Calculated properties

monoclinic InGaSe3 (P21/m), Cd-on-In substitution (Cd_In), site fraction 1/8; DFT (LDA); computed widest gap near the Fermi level: 0.329 eV; computed gap between filled and empty levels: 0.000 eV
monoclinic Ba2LaTaO6 (C2/m), Nb-on-Ta substitution (Nb_Ta), site fraction 1/4; DFT-HSE06; computed widest gap near the Fermi level: 4.878 eV; computed gap between filled and empty levels: 4.878 eV
wolframite indium tantalate (P2/c); DFT-HSE06; computed widest gap near the Fermi level: 5.322 eV; computed gap between filled and empty levels: 5.322 eV
monoclinic Cu2WO5 (C2/m); DFT-HSE06 (remark: doubtful); computed widest gap near the Fermi level: 2.977 eV
Cd3SSe2 (P63mc); DFT-HSE06; computed widest gap near the Fermi level: 1.655 eV; computed gap between filled and empty levels: 1.655 eV
orthorhombic zinc selenite (Pnma); DFT-HSE06; computed widest gap near the Fermi level: 5.141 eV; computed gap between filled and empty levels: 5.141 eV
huntite-type YAl3B4O12, Ge-on-B substitution (Ge_B) (site 1 of 2), site fraction 1/8; DFT-r2SCAN; computed widest gap near the Fermi level: 2.254 eV; computed gap between filled and empty levels: 1.573 eV [measured: undoped YAl3B4O12 (R32): optical gap 7.29 eV (vacuum-ultraviolet transmission cutoff)]
BaVS2O8 (R-3), neutral S vacancy, 36-atom cell; r²SCAN0; computed widest gap near the Fermi level: 4.147 eV; computed gap between filled and empty levels: 4.147 eV; net spin moment of the cell: 3 μB; largest spin moment on one atom: 0.835 μB
monoclinic lanthanum oxyorthosilicate (P21/c), Br-on-O substitution (Br_O) (site 4 of 5), site fraction 1/40; DFT-HSE06; computed widest gap near the Fermi level: 5.049 eV; computed gap between filled and empty levels: 1.059 eV; net spin moment of the cell: 1 μB; largest spin moment on one atom: 0.187 μB [measured: La2SiO5 (P21/c): optical gap 4.94 eV (undoped, indirect Tauc plot, diffuse reflectance)]
tetragonal SrAg2Te2 (I4/mmm), neutral Te vacancy (V_Te), 25-site supercell; HSEsol; computed widest gap near the Fermi level: 1.467 eV; computed gap between filled and empty levels: 1.467 eV
tetragonal Rb2Cu2TiS4 (P42/mcm), Sb-on-Ti substitution (Sb_Ti), site fraction 1/4; DFT-HSE06 (remark: doubtful); computed widest gap near the Fermi level: 0.954 eV; net spin moment of the cell: 0.000 μB; largest spin moment on one atom: 0.000 μB [measured: undoped Rb2Cu2TiS4 (P42/mcm): band gap 2.19 eV (optical absorption)]
orthorhombic iron tetrachloride (Cmmm); DFT-HSE06; computed widest gap near the Fermi level: 0.769 eV; computed gap between filled and empty levels: 0.769 eV; largest spin moment on one atom: 2.278 μB
MnPdO4, free-standing 2D crystal; DFT-PBEsol; computed widest gap near the Fermi level: 0.807 eV; computed gap between filled and empty levels: 0.807 eV
monoclinic CsBe2I5 (C2); DFT-HSE06; computed widest gap near the Fermi level: 5.100 eV; computed gap between filled and empty levels: 5.100 eV
rhombohedral Mg2TeCl2 (R-3m), Sb-on-Te substitution (Sb_Te), dopant: Sb, 14.3%; HSE06+D3(BJ); computed widest gap near the Fermi level: 1.348 eV; computed gap between filled and empty levels: 0.000 eV
AgAlSnTe4 (I-4), Si substituting for Al, 1 in 5; DFT-HSE06; computed widest gap near the Fermi level: 1.134 eV; computed gap between filled and empty levels: 0.000 eV
tetragonal MgAg2SnTe4 (I-42m); DFT-HSE06; computed widest gap near the Fermi level: 0.908 eV; computed gap between filled and empty levels: 0.908 eV
rhombohedral Al2NP (R3m); HSE06+D3(BJ); computed widest gap near the Fermi level: 0.307 eV; computed gap between filled and empty levels: 0.307 eV
triclinic NaCuZr2F11 (P-1), neutral F vacancy (V_F) (site 1 of 6), 30-site supercell; DFT-PBEsol; computed widest gap near the Fermi level: 2.488 eV; computed gap between filled and empty levels: 0.000 eV
ceria (CeO2) (Fm-3m); DD-r²SCANH; computed widest gap near the Fermi level: 3.610 eV; computed gap between filled and empty levels: 3.610 eV [measured: band gap 3.2 eV (cubic)]
monoclinic YSc4InN6 (Pm), neutral N vacancy (V_N) (next to 1 In and 5 Sc), 24-site supercell; DFT-HSE06; computed widest gap near the Fermi level: 1.075 eV; computed gap between filled and empty levels: 0.000 eV
rhombohedral InAl3P4 (R3m), neutral Al vacancy (V_Al) (site 1 of 3), 32-site supercell; DFT-HSE06; computed widest gap near the Fermi level: 1.311 eV; computed gap between filled and empty levels: 0.000 eV
NaICl2 (P63/mmc); SCAN; computed widest gap near the Fermi level: 1.500 eV; computed gap between filled and empty levels: 1.500 eV
tetragonal CsLiHgSe2 (I-4m2); DSH; computed widest gap near the Fermi level: 2.327 eV; computed gap between filled and empty levels: 2.327 eV